Computed values

crystal  space group  case  functional  remark  result  measured
PtTe  R-3m, rhombohedral  -  HSE06  -  calculated E_g 0.00 eV  band gap = 0 eV (a metal, no gap)
HfYB4  Pmmm, orthorhombic  -  LDA  -  formation energy -0.85 eV per atom  -
ZrPbS3Se  Cmc2_1, orthorhombic  -  HSE06+D3(BJ)  -  calculated E_g 1.25 eV  -
Ba2CaSnS4  P2/m  -  r2SCAN  doubtful  hole effective mass m_h* harmonically averaged over directions 0.579 m_0  -
black orthorhombic CsPbI3  -  -1% biaxial strain in the (001) plane  PBEsol  -  calculated E_g 2.41 eV  -
RhPt2NiAl4  Cmmm, orthorhombic  -  r2SCAN  -  average volume per atom 13.5 A^3/atom  -
Cd2Mg2SeTe3  P3m1, trigonal  -  LDA  -  calculated minimum vertical band gap 0.983 eV  -
BaSrAg2S2Se  Cm, monoclinic  at 2 GPa  r2SCAN  -  low-frequency dielectric constant 11.7  -